First-principles data

PET-OMAD-S+D3(BJ) (machine-learned potential) run on YIn4N5 (space group I4/m) finished: elastic constant C44 = 107.6 GPa, polycrystalline Poisson's ratio ν (Hill average) = 0.257, polycrystalline longitudinal elastic wave velocity vl = 6.203 km/s, aggregate shear-wave velocity VS = 3.547 km/s, Debye temperature derived from elastic moduli = 503.8 K
PET-OMat-S+D3(BJ) (machine-learned potential) run on PbFCl-type LaOCl finished: elastic constant C44 = 30.31 GPa, polycrystalline Poisson's ratio ν (Hill average) = 0.300, polycrystalline longitudinal elastic wave velocity vl = 4.742 km/s, aggregate shear-wave velocity VS = 2.535 km/s, Debye temperature derived from elastic moduli = 314.6 K
MACE-MPA-0 (machine-learned potential) run on ZrN (space group P63/mmc) finished: elastic constant C44 = 107.5 GPa, polycrystalline Poisson's ratio ν (Hill average) = 0.248, polycrystalline longitudinal elastic wave velocity vl = 7.583 km/s, aggregate shear-wave velocity VS = 4.388 km/s, Debye temperature derived from elastic moduli = 628.5 K [lab value: ZrN (B1, Fm-3m): Debye temperature 515 K (calorimetric, computed per mole of metal atoms, not per mole of all atoms, low-temperature specific heat); ZrN (Fm-3m): Poisson's ratio 0.25]
PBE run on Au (space group Fm-3m) finished: elastic constant C44 = 26.86 GPa, polycrystalline Poisson's ratio ν (Hill average) = 0.437, polycrystalline longitudinal elastic wave velocity vl = 3.035 km/s, aggregate shear-wave velocity VS = 1.013 km/s, Debye temperature derived from elastic moduli = 131.0 K [lab value: C44 42 GPa (fcc), Poisson's ratio 0.42 (hard drawn), longitudinal speed of sound 3.24 km/s (approximate), transverse speed of sound 1.2 km/s (polycrystal, 295 K), Debye temperature 165 K (compiled low-temperature limit)]
PET-OMAD-S+D3(BJ) (machine-learned potential) run on AgInPCl (space group P3m1) finished: elastic constant C44 = 12.49 GPa
PBEsol run on MoCu (space group R-3m) finished: elastic constant C44 = 72.83 GPa
revPBE run on CuAu-ordered In0.5Ga0.5Sb (remark: doubtful) finished: elastic constant C44 = 28.03 GPa, polycrystalline Poisson's ratio ν (Hill average) = 0.253, hardness (Vickers, empirical estimate) = 3.298 GPa, polycrystalline longitudinal elastic wave velocity vl = 3.559 km/s, aggregate shear-wave velocity VS = 2.045 km/s, Debye temperature derived from elastic moduli = 208.7 K
revPBE+D3(BJ) run on rhombohedral Bi2Se3 (space group R-3m) finished: elastic constant C44 = 40.89 GPa, polycrystalline Poisson's ratio ν (Hill average) = 0.241
PW91 run on rock salt YS (space group Fm-3m) finished: elastic constant C44 = 22.59 GPa, polycrystalline Poisson's ratio ν (Hill average) = 0.303, polycrystalline longitudinal elastic wave velocity vl = 5.663 km/s, aggregate shear-wave velocity VS = 3.011 km/s, Debye temperature derived from elastic moduli = 362.3 K [lab value: C44 30 GPa, Poisson's ratio 0.284 (NaCl type, polycrystal), longitudinal speed of sound 5.79 km/s (from the elastic constants, on a single crystal), transverse speed of sound 3.18 km/s (from the elastic constants, on a single crystal), Debye temperature 370 K (from elastic constants, calculated from measured sound velocities, sound velocity)]
SevenNet-0 (machine-learned potential) run on BaSr2Ti3O9 (space group P-3m1) finished: elastic constant C44 = 95.92 GPa, polycrystalline Poisson's ratio ν (Hill average) = 0.250, polycrystalline longitudinal elastic wave velocity vl = 7.465 km/s, aggregate shear-wave velocity VS = 4.308 km/s, Debye temperature derived from elastic moduli = 612.5 K
PET-OMat-S (machine-learned potential) run on GaBP2 (space group P3m1) finished: elastic constant C44 = 69.25 GPa, polycrystalline Poisson's ratio ν (Hill average) = 0.206, hardness (Vickers, empirical estimate) = 11.22 GPa, polycrystalline longitudinal elastic wave velocity vl = 7.376 km/s, aggregate shear-wave velocity VS = 4.486 km/s, Debye temperature derived from elastic moduli = 585.3 K
LDA run on ZrSe2 (space group P-3m1), under 3 GPa pressure finished: elastic constant C44 = 25.96 GPa, polycrystalline Poisson's ratio ν (Hill average) = 0.239
PBEsol run on Fe (space group Fm-3m) finished: elastic constant C44 = 266.4 GPa, polycrystalline Poisson's ratio ν (Hill average) = 0.248, polycrystalline longitudinal elastic wave velocity vl = 7.861 km/s, aggregate shear-wave velocity VS = 4.552 km/s, Debye temperature derived from elastic moduli = 698.1 K [lab value: Fe (Im-3m): longitudinal speed of sound 5.95 km/s (polycrystal, 295 K), Debye temperature 460 K (298 K, calorimetric, from heat capacity); Fe (bcc, Im-3m): Poisson's ratio 0.293, transverse speed of sound 3.236 km/s (polycrystal)]
PBEsol run on zinc blende WC finished: elastic constant C44 = 17.35 GPa, polycrystalline Poisson's ratio ν (Hill average) = 0.455, polycrystalline longitudinal elastic wave velocity vl = 4.951 km/s, aggregate shear-wave velocity VS = 1.418 km/s, Debye temperature derived from elastic moduli = 206.4 K [lab value: WC (P-6m2): longitudinal speed of sound 7.18 km/s (ceramic, 98.5% dense, sound velocity measurement), transverse speed of sound 4.3 km/s (ceramic, hot-pressed, 2.8 wt% W2C, about 1% porosity), Debye temperature 617 K (from elastic constants, per gram-atom of alloy); WC (α-WC, P-6m2): Poisson's ratio 0.23]
WC run on rock salt TiN (space group Fm-3m), in the GaN lattice finished: elastic constant C44 = 165.9 GPa, polycrystalline Poisson's ratio ν (Hill average) = 0.217, polycrystalline longitudinal elastic wave velocity vl = 9.832 km/s, aggregate shear-wave velocity VS = 5.912 km/s, Debye temperature derived from elastic moduli = 915.0 K [lab value: unstrained TiN (B1, Fm-3m): Debye temperature 636 K (calorimetric, computed per mole of metal atoms only, low-temperature specific heat); unstrained TiN (Fm-3m): Poisson's ratio 0.25, longitudinal speed of sound 9.4 km/s (Brillouin scattering), transverse speed of sound 5.72 km/s (Brillouin scattering); unstrained TiN (cubic, Fm-3m): C44 170 GPa]
WC run on Pd (space group Fm-3m) finished: elastic constant C44 = 82.91 GPa, polycrystalline Poisson's ratio ν (Hill average) = 0.376, polycrystalline longitudinal elastic wave velocity vl = 4.805 km/s, aggregate shear-wave velocity VS = 2.142 km/s, Debye temperature derived from elastic moduli = 293.6 K [lab value: C44 71.73 GPa (single crystal, 300 K), Poisson's ratio 0.39 (polycrystal, 295 K), longitudinal speed of sound 4.57 km/s (ultrasonic), transverse speed of sound 1900 m/s (fcc), Debye temperature 274 K (compiled low-temperature limit)]